Computed values

Calculations on tetragonal MgPt<sub>4</sub>AgSb (P4/mmm) with HSE12+SOC yield a volume of 17 Å^3/atom.
With r2SCAN, we obtain for tetragonal FrGaO<sub>2</sub> (I-42d) (-1.2% (001) biaxial strain) a volume of 18 Å^3/atom.
Calculations on cubic TaCr<sub>2</sub>Mn (F-43m) (+2.4% (111) biaxial strain) with PBEsol yield a volume of 13 Å^3/atom.
With PET-OMat-S (machine-learned potential), we obtain for cubic MnGa<sub>4</sub> (Im-3m) a volume of 18 Å^3/atom.
As measured, unstrained MgTe (P63mc) has a volume of 33.00 Å³/atom (diffraction). With LDA, we obtain for zinc-blende MgTe (-3.6% uniaxial strain parallel to [001]) a volume of 32 Å^3/atom.
Calculations on trigonal IrSF (P3m1) with SevenNet-l3i5+D3(BJ) (machine-learned potential) yield a volume of 16 Å^3/atom.
Calculations on hexagonal ThTlInF<sub>6</sub> (P-6) (+3% (0001) biaxial strain) with HSE06 yield a volume of 19 Å^3/atom.
With LDA, we obtain for hexagonal La<sub>2</sub>Ni<sub>3</sub>Sn (P-6m2) a volume of 20 Å^3/atom.
With r2SCAN, we obtain for hexagonal YAgO<sub>2</sub> (P6<sub>3</sub>/mmc) a volume of 16 Å^3/atom.
With MS-B86bl, we obtain for trigonal Sr<sub>3</sub>ZrAl<sub>2</sub>O<sub>9</sub> (P-3m1) a volume of 12 Å^3/atom.
With PBEsol, we obtain for tetragonal YPd<sub>5</sub>Sb (P4/mmm) a volume of 18 Å^3/atom.
As measured, Na2WO4 (Fd-3m) has a volume of 13.59 Å³/atom (298 K, diffraction). Calculations on tetragonal Na<sub>2</sub>WO<sub>4</sub> (I-42m) with PBEsol yield a volume of 19 Å^3/atom.